First-principles data

| Formula | Symmetry | System | measured | Functional | Remark | Result |
|---|---|---|---|---|---|---|
| Ti3Pt2NiSi3 | #156 | - | - | WC | - | hole mass (harmonic mean over directions) 1.840 m_e |
| C4H6N2Se3 | #14 | - | - | HSE12 | - | calculated band gap 3.52 eV |
| Ni3Fe2Co | #38 | - | - | PET-OMat-S (machine-learned potential) | - | formation energy -0.02 eV/atom |
| HfZr4In | Cmmm | - | - | GGA-PBEsol | without LO-TO splitting | highest zone-center phonon 187 cm-1 |
| Al5SeP4 | #166 | - | - | GAM | doubtful: it includes the strain energy of another functional's geometry | formation energy 0.34 eV/atom |
| Sc2O | P-3m1 | - | - | HSE12s | - | density of states within about 0.2 eV of the Fermi level 0.697 states/eV per atom; mean Fermi velocity 3.804 10⁵ m/s |
| ScCrO4 | #63 | - | - | GGA-PBEsol | - | calculated band gap 0.00 eV |
| rock-salt ZnS | Fm-3m | started as rocksalt | ZnS (8-layer polytype, P63mc): volume = 19.71 Å³/atom (diffraction) | DFT-LDA | - | volume 15.2 Å³/atom |